Computed values

When high-temperature Ru$_{2}$Ge$_{3}$ (on the r2SCAN structure) is calculated with r²SCAN with independent particles and HSE06's gap, where absorption reaches 1 per μm, the theoretical optical energy gap is 1.50 eV. Experimentally, it has a band gap of 0.34 eV (tetragonal (high-temperature), high-temperature phase, from resistivity, resistivity vs temperature).

We ran r²SCAN+rVV10 with independent particles and HSE06's gap, where absorption reaches 1 per μm on CsGdZnTe$_{3}$ (Cmcm, orthorhombic) (on the r2SCAN+rVV10 structure) and found that its theoretical optical energy gap is 2.31 eV. When it is measured, the band gap is 2.12 eV (orthorhombic, approximate).

We ran r²SCAN with independent particles and HSE06's gap, where absorption reaches 1 per μm on chalcopyrite AgGaSe$_{2}$ (on the r2SCAN structure) and found that its theoretical optical energy gap is 1.56 eV. Experimentally, AgGaSe2 (I-42d) has a band gap of 1.83 eV.

When PrScO3 (Pnma) (on the r2SCAN structure) is calculated with G0W0 and the Bethe-Salpeter equation, for the lowest exciton, which may be dark or indirect (remark: 4f levels left out), the theoretical optical energy gap is 6.23 eV. As measured, it has a band gap of 4.74 eV.

We ran r²SCAN+rVV10 with independent particles and HSE06's gap, where absorption reaches 1 per μm on antifluorite Na$_{2}$Te (on the r2SCAN+rVV10 structure) and found that its theoretical optical energy gap is 2.95 eV.

When RbAg2SbS4 (P3221) (on the r2SCAN+rVV10 structure) is calculated with r²SCAN+rVV10 with independent particles and HSE06's gap, where absorption reaches 1 per μm (remark: by direct transitions alone, 0.17 eV above the indirect gap), the theoretical optical energy gap is 1.90 eV.

When α-Al$_{2}$O$_{3}$ (R$\bar{3}$c, rhombohedral) (on the r2SCAN structure) is calculated with r²SCAN with independent particles and HSE06's gap, where absorption reaches 1 per μm, the theoretical optical energy gap is 8.14 eV. In experiments on it, the band gap is 9.0 eV (sapphire).

When ZnGa$_{2}$O$_{4}$ spinel (on the r2SCAN structure) is calculated with r²SCAN with independent particles and HSE06's gap, where absorption reaches 1 per μm (remark: by direct transitions alone, 0.21 eV above the indirect gap), the theoretical optical energy gap is 4.61 eV.